Computed values

Compound	Symmetry	Theory	Remark	Result	expt.
Mn2VCl6	R-3	DFT-PBE	-	energy of formation -1.16 eV per atom	-
orthorhombic ReNi2Ir	Pmmn, no. 59	DFT-r2SCAN	-	density 16.55 g/cm³; cohesive energy 6.02 eV/atom; states at Fermi level 0.97 per eV per atom	-
tetragonal MnOsO4	I41md, no. 109	r²SCAN+U	-	net moment 0.00 μB per atom	-
trigonal ScCuBeP2	P3m1, no. 156	DFT-r2SCAN	-	net moment 0.00 μB per atom	-
orthorhombic Cs2InCl5	Cmcm, no. 63	G0W0@r²SCAN, before the exciton	-	computed band gap by G0W0, before the exciton 5.80 eV	-
tetragonal TiFe	P4mm, no. 99	DFT-r2SCAN	-	energy of formation -0.15 eV per atom	TiFe (Pm-3m): formation enthalpy = -0.2332 eV/atom (298 K, solution calorimetry in liquid Al)
hexagonal BaAuPb	P-6m2, no. 187	DFT-r2SCAN	-	volume 31.7 Å³ per atom	-
FeBr2F	C2/c	a study of an altermagnet's splitting in HSE06 (with r²SCAN+U+rVV10's k-mesh correction)	from a coarse k-mesh	mean altermagnetic splitting in HSE06 0.045 eV	-